Computed values

Crystal & Space group & Case & Method & Remark & Result & experimental value \\
\hline
Na$_{4}$GaI$_{5}$ & C2/m, No. 12 & - & PET-MAD-S 1.6 (machine-learned potential) & - & formation enthalpy -1.4 eV atom⁻¹ & - \\
SrAu3Sn3 & Pmmn & neutral Au vacancy (6-fold site), 28-atom cell, from the pure elements & TM & doubtful: it includes the strain energy of another functional's geometry & ΔE$_{f}$ 0.8 eV & - \\
Ru$_{2}$Rh$_{3}$Pt$_{2}$ & C2/m, No. 12 & - & BEEF-vdW & - & cell volume per atom 15 Å3/atom & - \\
Mg$_{2}$YAs$_{2}$ & - & (11-20)-oriented slab, with a thickness of about 11 Å, orientation given in the ordered crystal's own axes & BLYP & - & vacuum work function 2.8 eV & - \\
chalcopyrite silver aluminium sulfide & - & Pt substitutional on Ag, 1 out of 8 & RS-DDH & doubtful & computed widest band gap in the vicinity of the Fermi level 1.776 eV & undoped AgAlS2 (I-42d): band gap 3.13 eV (single crystal, room-temperature gap) \\
Mn$_{2}$CoAl$_{3}$ & P4/mmm, No. 123 & neutral vacancy on the Co sublattice, supercell of 24 atoms & DFT (r2SCAN) & - & density of states within about 0.4 eV of the Fermi energy 0.487 states/eV per atom; near-E$_{F}$ spin polarization -25.99 %; total spin moment per cell 21.8 μ_B; maximum site-projected spin moment 2.980 μ_B & - \\
ZrNi$_{5}$Zn$_{7}$ & C2, No. 5 & neutral vacancy on the Zn sublattice (next to 4 Ni, 9 Zn and 1 Zr), supercell of 26 atoms & DFT (r2SCAN) & - & density of states within about 0.4 eV of the Fermi energy 0.547 states/eV per atom & - \\
Ca$_{2}$PdZn$_{4}$Si$_{3}$ & P-4m2, No. 115 & Sr substitutional on Ca, 1 out of 8 & optPBE-vdW & - & density of states within about 0.4 eV of the Fermi energy 0.328 states/eV per atom & - \\
CsRbNa$_{2}$Se$_{2}$ & P4mm, No. 99 & neutral Na antisite on the Rb site, supercell size: 24 atoms, reference: pure elements & hybrid DFT (HSE06) & doubtful: it includes the strain energy of another functional's geometry & ΔE$_{f}$ 0.6 eV & - \\
VCoPt$_{14}$ & P4/mmm, No. 123 & neutral vacancy on the Pt sublattice (site 4 of 5), supercell of 32 atoms & DFT-PBEsol & - & density of states within about 0.4 eV of the Fermi energy 1.196 states/eV per atom; near-E$_{F}$ spin polarization -9.18 %; total spin moment per cell 5.832 μ_B; maximum site-projected spin moment 2.004 μ_B & - \\
Zr$_{4}$TiIn$_{5}$ & P4/mmm, No. 123 & neutral In antisite on the Ti site, supercell size: 40 atoms, reference: pure elements & DFT (r2SCAN) & - & ΔE$_{f}$ 0.8 eV & - \\
Ta$_{3}$Nb$_{2}$Au & P4/mmm, No. 123 & - & hybrid DFT (HSE06) & doubtful: it includes the strain energy of another functional's geometry & formation enthalpy 0.0 eV atom⁻¹ & - \\